Within HSE06 hybrid DFT, MgAlNOF6 in Ima2, No. 46 is found to have a calculated Eg^dir of 3.48 eV.
Within HSE06+D3, iodine trichloride in Pnma, No. 62 is found to have a calculated Eg^dir of 2.68 eV, a crystal density of 3.41 g/cc and an energy relative to competing phases of 50 meV per atom. As measured, ICl3 (P-1) has a density of 3117 kg/m³ (288 K).
Within HSE06 hybrid DFT, Ca2CdAs2 in Pnma, No. 62 is found to have a calculated Eg^dir of 1.44 eV, a crystal density of 4.41 g/cc and an energy relative to competing phases of -44 meV per atom. Measurements on Ca2CdAs2 (Cmc21) find a band gap of 1.0 eV (UV/vis absorption).
Within HSE06 hybrid DFT, SrInGaO4 in Pnma, No. 62 is found to have a calculated Eg^dir of 4.00 eV and a calculated band-gap energy (incl. SOC) of 3.83 eV.